Computed values

At the the study of adsorption in BEEF-vdW (on RPBE's structures) level, the L21 Co₂FeAl(110) surface shows a BEEF-vdW ensemble uncertainty in the H adsorption energy of 0.08 eV, a BEEF-vdW ensemble uncertainty in the S adsorption energy of 0.16 eV and a BEEF-vdW error estimate for the adsorption energy of hydrogen relative to that of sulfur of 0.14 eV.
According to r2SCAN+rVV10, As6 Ba4 Cd3 Li2 in Cmcm, No. 63 has an incompressibility of 47 GPa.
At the HSE06 level, Ba6 Lu2 O18 W3 in R3̄m, No. 166 shows an E_form of -2.92 eV per atom.
According to r2SCAN+U, Ca1 F48 Mn23 in P1, No. 1 has an incompressibility of 76 GPa.
At the the study of adsorption in HSE06 (starting from r2SCAN's structures) level, the B1 Ce1 Ni1 Rh2(111) surface in P4mm, No. 99 shows an oxygen adsorption energy calculated with the HSE06 hybrid functional of -1.35 eV, a nitrogen adsorption energy calculated with the HSE06 hybrid functional of -1.49 eV and a difference in adsorption energies (N minus O) at the HSE06 level of -0.141 eV.
According to r2SCAN+rVV10, the Bi1 La4 Pb2(100) surface in I4̄2d, No. 122 has a surface formation energy of 0.95 J/m².
At the HSE06 level, calcium pyrotantalate (Ca₂Ta₂O₇) in Imma, No. 74 shows a mean atomic volume of 13.0 Å³ per atom. In the lab, Ca2Ta2O7 (Fd-3m) shows a volume of 12.67 Å³/atom (diffraction).
At the r2SCAN level, Au1 Te2 Y1 in Cm, No. 8 shows a magnetic moment of 0.00 μB/atom.
According to PBEsol, the Ge3 Zr5(101̄0) surface in P6₃/mcm, No. 193 has a surface formation energy of 2.13 J/m².
According to r2SCAN, the Li2 S2 Se1 Sn1(111) surface in Cmc2₁, No. 36 has a surface formation energy of 0.46 J/m².
According to r2SCAN, the Al1 Ir4 Sc3(111) surface in Pmmm, No. 47 has a work function φ of 3.96 eV.
According to r2SCAN+rVV10, the Ge1 I4 Mn1(401̄) surface in C2/m, No. 12 has a surface formation energy of 0.20 J/m².
At the the study of adsorption in HSE06+D4 (starting from r2SCAN's structures) level, the (110) surface of Ag2MgSiS4 in I-42m (slab: large) shows an adsorption energy ΔE_H calculated with HSE06+D4 of 1.04 eV.
According to r2SCAN+rVV10, ordered Cd₀.₇₅Zn₀.₂₅Se in P4̄3m, No. 215 has a minimum eigenvalue of the hole effective-mass tensor of 0.80 m0, a largest principal effective mass of holes of 0.80 m0, a splitting between the spin-up and spin-down valence band maxima of 0.00 eV and a VB1–VB2 splitting at the VBM of 0.00 eV.
At the r2SCAN+rVV10 level, SrCuTeF in P4/nmm shows an E_form of -2.14 eV per atom.
According to r2SCAN, the CaCu5-type YCu₅(213̄1) surface has a surface formation energy of 1.59 J/m².
According to HSE06, Eu2MgGa3 in Cm has a theoretical VBM–CBM gap of 0.00 eV.
At the r2SCAN level, the Ag3 Mg9 Sr1(201̄) surface in C2/m, No. 12 shows a surface formation energy of 0.83 J/m².
According to r2SCAN, O10 Sr4 Zr3 in Pbca, No. 61 has a self-trapped hole level depth of 1.97 eV, a self-trapping energy of the hole polaron of 0.74 eV and a depth of the self-trapped hole level on O of 1.97 eV.
At the r2SCAN level, As1 Rh1 Sb1 in P2₁/c, No. 14 shows a mean atomic volume of 19.8 Å³ per atom.
At the r2SCAN level, La3Ni3Sn in P63/m shows a mean atomic volume of 24.5 Å³ per atom.
According to r2SCAN, interstitial O in Zr3Ge in P42/n has an interstitial oxygen binding energy of 5.10 eV, a V(host + one O atom) − V(host) of 6.3 Å^3 and a M_tot(host cell + one O atom) − M_tot(host cell) of 0.18 μB.
At the r2SCAN+rVV10 level, ordered AgIn₀.₅Al₀.₅Te₂ in I4̄, No. 82 shows a crystallographic density Dx of 5.66 g/cc, an E_compound − E_competing phases of 0 meV per atom and a cohesive energy Ec of 3.20 eV per atom.
At the r2SCAN level, Fe6Zn2C in Fm-3m shows a modulus of elasticity in shear of 39 GPa and a Young's modulus E of 107 GPa.